r2SCAN run on orthorhombic WMo2GeSi5 (Cmmm), interstitial H atom (H_i) finished: total magnetic moment of the cell with one extra H atom relative to the pristine cell = 0.00 μB
r2SCAN+U run on Y2MgNiO6 (P21/c) finished: shear modulus = 99 GPa, Young's modulus = 250 GPa
r2SCAN run on orthorhombic Mn4Sn3 intermetallic (Pnma), (201) surface plane finished: specific surface energy = 1.05 J/m²
r2SCAN run on γ′-trinickel aluminide finished: largest local moment = 0.36 μB, saturation magnetisation μ_0M_s = 0.24 T, spin polarization ratio at the Fermi energy (absolute value) = 60 %, energetic preference for ferromagnetism over the lowest-lying alternative ordering = 27 meV per magnetic atom; vs observed: ordered moment = 0.075 μB (cubic Cu3Au type (L1_2), for Ni, magnetisation), saturation moment per atom = 0.0563 μB (magnetization measurement)